Simulation summary

NiSi3P(0001) slab (#164), non-spin-polarized | r²SCAN | surface energy: 0.05 J/m²
GaAs with 10^18.5 zinc dopant atoms per cubic centimetre, synthesized at 900 °C with the anion share set to 0.5 | Our DFT code (r2SCAN) | log10 of the holes per cm³: 18.50 | supersaturation: -1.10 eV
D023-ZrGa3 | GGA-PBE | formation energy: -0.49 eV per atom
(Me2N)2GeH2 (T = 100 °C) | Our DFT code (PBE-D3) | saddle energy on oxide: -0.11 eV | reaction energy on oxide: -0.44 eV | log10 of the selectivity for oxide: 7.05 | log10 of the slower surface's coated share: -6.35
OsPt3B (#164) | r²SCAN | density: 19.57 g/cm³ | cohesive energy: 6.36 eV/atom | states at Fermi level: 1.188 per eV per atom
double perovskite caesium sodium bismuth chloride | r2SCAN+rVV10 | computed band gap: 4.18 eV; vs experiment: optical gap = 3.1 eV (powder, diffuse reflectance)
GaSb grown at 700 °C with anion share 1, incorporating 25% AlSb and 10^20.53 zinc atoms per cm³ | VASP (PBEsol with hybrid band edges) | log10 of the holes per cm³: 20.45 | acceptor level: 0.0164 eV | supersaturation: 0.0526 eV
CuTaS3 (#62) | HSE | computed band gap: 1.15 eV; vs experiment: optical gap = 1.0 eV (roughly, at an unstated temperature, by diffuse reflectance, on a powder)
UAu4Cd2 (I4/mmm) | r²SCAN | volume: 20.3 Å³ per atom
KZrRh5As2 (P4/mmm), (001) surface, another cut | GGA-PBE | surface energy: 0.44 J/m²
Ni2Cu2Al (#139) | GGA-PBEsol | volume: 11.3 Å³ per atom
GaSb with 40% AlSb, doped with 10^18 cm⁻³ Zn, grown at 520 °C with anion share 0.5 and 10^−3 bar of hydrogen, annealed at 350 °C | VASP (PBEsol with hybrid band edges) (remark: in holes, at the solubility limit) | log10 of the doping limit per cm³: 19.78